Computed values

In the lab, unstrained Li2S (Fm-3m) shows a highest zone-centre phonon of 373 cm⁻¹ (powder, Raman spectroscopy). With AM05, we obtain for antifluorite Li2S (Fm-3m) (+2% biaxial strain in the (001) plane, other dimensions held) (remark: without LO-TO splitting) a highest zone-center phonon frequency of 370 cm⁻¹. With PBE, we obtain for ordered GaP<sub>0.5</sub>As<sub>0.5</sub> (P-4m2) (in the In<sub>2</sub>PAs lattice) (remark: without LO-TO splitting) a highest zone-center phonon frequency of 246 cm⁻¹. Measurements on unstrained SiC (15R, R3m) find a highest zone-centre phonon of 965 cm⁻¹ (Raman). With PBEsol, we obtain for 15R-SiC (R3m) (-1% biaxial strain in the (0001) plane) (remark: without LO-TO splitting) a highest zone-center phonon frequency of 934 cm⁻¹. With GFN1-xTB (tight binding), we obtain for Ga<sub>3</sub>AlSbAs<sub>3</sub> (Cm) (remark: without LO-TO splitting) a highest zone-center phonon frequency of 316 cm⁻¹. With PET-OMat-S (machine-learned potential), we obtain for SbSe<sub>3</sub> (P4/mmm) (applied [001]–[100] shear of +3.6%) (remark: without LO-TO splitting) a highest zone-center phonon frequency of 109 cm⁻¹. With PET-MAD-S 1.6 (machine-learned potential), we obtain for SnPbSi<sub>2</sub>P<sub>2</sub>As<sub>2</sub> (Cm) (remark: doubtful: it relaxed to a cell whose proportions differ from the given one's by over 8%; without LO-TO splitting) a highest zone-center phonon frequency of 379 cm⁻¹. Calculations on Ti<sub>5</sub>TaC<sub>4</sub> (P3m1) with PET-OMat-S (machine-learned potential) (remark: without LO-TO splitting) yield a highest zone-center phonon frequency of 666 cm⁻¹. Calculations on Hf<sub>3</sub>VN<sub>4</sub> (Imm2) with PET-OMat-S (machine-learned potential) (remark: without LO-TO splitting) yield a highest zone-center phonon frequency of 660 cm⁻¹. With PBEsol, we obtain for AlB2-type ThNi<sub>2</sub> (in the ThCu<sub>2</sub> lattice) (remark: without LO-TO splitting) a highest zone-center phonon frequency of 145 cm⁻¹. Calculations on a 2D form of TeMoO<sub>6</sub> with PET-MAD-S 1.6 (machine-learned potential) (remark: without LO-TO splitting) yield a highest zone-center phonon frequency of 1002 cm⁻¹. Calculations on Mo<sub>2</sub>RuCuAl<sub>8</sub> (Pmm2) with PET-OMAD-S (machine-learned potential) (remark: without LO-TO splitting) yield a highest zone-center phonon frequency of 429 cm⁻¹. Calculations on a two-dimensional structure of Bi2SSeTe with PBE+D3(BJ) (remark: without LO-TO splitting) yield a highest zone-center phonon frequency of 232 cm⁻¹. Measurements on unstrained GeO2 (rutile-type, P42/mnm) find a highest zone-centre phonon of 873 cm⁻¹ (300 K, micro-Raman spectroscopy). Calculations on ideal beta-cristobalite GeO<sub>2</sub> (in the TiO<sub>2</sub> lattice) with LDA (remark: without LO-TO splitting) yield a highest zone-center phonon frequency of 854 cm⁻¹. With MACE-MPA-0+D3(BJ) (machine-learned potential), we obtain for TiSiO<sub>4</sub> (I-4) (remark: without LO-TO splitting) a highest zone-center phonon frequency of 945 cm⁻¹. With PBEsol, we obtain for LaRhSi<sub>3</sub> (I4mm) (applied [100]–[001] shear of +2.4%) (remark: without LO-TO splitting) a highest zone-center phonon frequency of 370 cm⁻¹. With PBEsol, we obtain for ordered Mg<sub>0.5</sub>Zn<sub>0.5</sub>O (Pmn2<sub>1</sub>) (remark: without LO-TO splitting) a highest zone-center phonon frequency of 548 cm⁻¹. With SevenNet-0 (machine-learned potential), we obtain for WPtO<sub>4</sub> (Cmmm) (remark: doubtful: it relaxed to a cell whose proportions differ from the given one's by over 8%; without LO-TO splitting) a highest zone-center phonon frequency of 669 cm⁻¹. In the lab, unstrained MgSiO3 (R-3) shows a highest zone-centre phonon of 802 cm⁻¹ (powder, 293 K, Raman spectroscopy). With r2SCAN+rVV10, we obtain for akimotoite (MgSiO3) (R-3) (-2% uniaxial strain along [0001]) (remark: without LO-TO splitting) a highest zone-center phonon frequency of 818 cm⁻¹. With LDA, we obtain for InPbSe (R-3m) (remark: doubtful: it relaxed to a cell whose proportions differ from the given one's by over 8%; without LO-TO splitting) a highest zone-center phonon frequency of 180 cm⁻¹. With EAM (force field), we obtain for D022 TiAl<sub>3</sub> (remark: doubtful: it relaxed to a cell whose proportions differ from the given one's by over 8%; without LO-TO splitting) a highest zone-center phonon frequency of 386 cm⁻¹. With MACE-MPA-0 (machine-learned potential), we obtain for ordered TlCl<sub>0.5</sub>Br<sub>0.5</sub> (P4/mmm) (remark: without LO-TO splitting) a highest zone-center phonon frequency of 125 cm⁻¹. With PBE, we obtain for AuCuHgI<sub>4</sub> (P222) (remark: without LO-TO splitting) a highest zone-center phonon frequency of 128 cm⁻¹. With PBE, we obtain for ordered Sn<sub>0.25</sub>Si<sub>0.75</sub> (Fmm2) (-1.5% isotropic strain within the (010) plane) (remark: without LO-TO splitting) a highest zone-center phonon frequency of 476 cm⁻¹. With GFN1-xTB (tight binding), we obtain for ordered Zr<sub>0.25</sub>Ti<sub>1.75</sub>N (Amm2) (remark: without LO-TO splitting) a highest zone-center phonon frequency of 408 cm⁻¹. Calculations on rocksalt TiN with RPBE (remark: without LO-TO splitting) yield a highest zone-center phonon frequency of 493 cm⁻¹. Calculations on ordered Sn<sub>0.25</sub>Si<sub>0.25</sub>Ge<sub>0.5</sub> (P3m1) (+2% isotropic strain within the (0001) plane) with LDA (remark: without LO-TO splitting) yield a highest zone-center phonon frequency of 348 cm⁻¹. With PET-OMAD-S (machine-learned potential), we obtain for KYNiO<sub>3</sub> (Imm2) (remark: without LO-TO splitting) a highest zone-center phonon frequency of 583 cm⁻¹. With MACE-MPA-0 (machine-learned potential), we obtain for CrTi2N3 (P-3m1) (remark: without LO-TO splitting) a highest zone-center phonon frequency of 543 cm⁻¹. Experimentally, LiZnP (F-43m) has a highest zone-centre phonon of 363 cm⁻¹ (Raman scattering). Calculations on LiZnP (F-43m) with rSCAN (remark: without LO-TO splitting) yield a highest zone-center phonon frequency of 379 cm⁻¹. Experimentally, Ga (Cmce) at ambient pressure has a highest zone-centre phonon of 246 cm⁻¹ (Raman scattering). With PBE, we obtain for Ga (Cmce) (at 8 GPa) (remark: without LO-TO splitting) a highest zone-center phonon frequency of 268 cm⁻¹. With SevenNet-0 (machine-learned potential), we obtain for YbMg2Bi2 (P-3m1) (+1.2% biaxial strain in the (0001) plane) (remark: without LO-TO splitting) a highest zone-center phonon frequency of 178 cm⁻¹. With PET-OMAD-S (machine-learned potential), we obtain for CaF2-type NiSi<sub>2</sub> (remark: without LO-TO splitting) a highest zone-center phonon frequency of 316 cm⁻¹.